Computed values

According to GGA-PBE, ZrGeTe (space group Cmcm) has a volume of 26.6 Å³/atom. In the lab, ZrGeTe (P4/nmm) shows a volume of 21.42 Å³/atom (diffraction).

At the r2SCAN+rVV10 level, tetragonal bismuth(III) oxychloride (space group P4/nmm) shows a density-of-states mass of the electrons of 0.38 mₑ, an electron mass in the lightest direction of 0.31 mₑ, an electron mass in the heaviest direction of 0.58 mₑ, an electrons' distance to the next band at their edge of 0.47 eV, a density-of-states mass of the holes of 3.97 mₑ and a hole mass in the lightest direction of 0.79 mₑ.

According to NEVPT2, ReWAlO8 (space group P2/m) has an energy of Cr³⁺'s ⁴T2 band of 1.89 eV and an energy of Cr³⁺'s ⁴T1(F) band of 2.96 eV.

At the r²SCAN level, RhTh3 (041) (space group Cmcm) shows a work function of 2.99 eV.

According to VASP (LDA), In displaced from its lattice site in InAs has a barrier against return of 0.515 eV and a pair's relaxation volume of -13.2 Å³.

According to the Bethe-Salpeter equation (on r2SCAN's bands, from HSE06's gap), Ge6XeO12 (space group I-43m) (gap: HSE06) has a photon energy of the first bright exciton (counted from HSE06's gap) of 4.32 eV.

According to r²SCAN, NiMgSb (space group Pnma) has a density of 6.24 g/cm³, an energy above competing phases of 108 meV/atom, a cohesive energy of 3.30 eV/atom and a states at Fermi level of 0.46 per eV per atom.

According to r2SCAN+rVV10, Tl2InGaF6 (space group Fm-3m) has a mean electron mass of 0.57 m_e.

At the r²SCAN level, YPtAl (space group Pnma) shows a theoretical band gap of 0.00 eV.

According to GGA-PBE, Ru4BaB4 (space group P42/n) has a net moment of 0.00 μB/atom.

According to r²SCAN, IrVSb (space group F-43m) has a volume of 18.8 Å³/atom.

According to our DFT code (PBEsol), Si: silicon with 3 Si added, structure ebdbef has an energy from the start of -0.57 eV.

According to r²SCAN, Hg5Pd3Cs2 (space group R-3m) has a net moment of 0.00 μB/atom.

At the r2SCAN+rVV10 level, AlSrSi (10-12) (space group P-6m2) shows a surface energy of 1.07 J/m2.

According to r²SCAN, Hg2Pd (space group P-3m1) has a net moment of 0.00 μB/atom.

At the r²SCAN level, BeOs2Si2 (space group I4/mmm) shows a density of 12.18 g/cm³, a cohesive energy of 6.26 eV/atom and a states at Fermi level of 0.10 per eV per atom.

According to HSE, monoclinic gallium sesquioxide has a theoretical least direct gap of 4.26 eV. When it is measured, the smallest direct gap is 4.9 eV (β, ARPES).

At the r2SCAN+rVV10 level, RhBa3O (space group Pnma) shows a volume of 27.8 Å³/atom.

At the r²SCAN level, RbBr2F (space group P-6m2) shows a hole self-trapping energy of 1.05 eV and a depth of the self-trapped hole's level of 2.54 eV.

At the HSE level, Mg3TeO6 (magnesium orthotellurate) (space group R-3) shows a theoretical least direct gap of 5.34 eV.

At the DD-r2SCANH with spin-orbit coupling level, LiGaCl4 (space group P21/c) shows an excess of the least direct gap over the band gap by DD-r2SCANH of 0.00 eV.

According to r2SCAN, of the electrons alone, at long wavelengths, BeZnS2 (space group Pmc21) has a refractive index of 2.281 and a birefringence of 0.039.

According to HSE, Hg2PCl2 (space group C2/m) has a theoretical band gap of 2.56 eV.

According to ΔSCF r2SCAN, the neutral OV center in 3C-SiC under (−0.3, −0.3, 0)% strain has a zero-phonon line of 1.198 eV.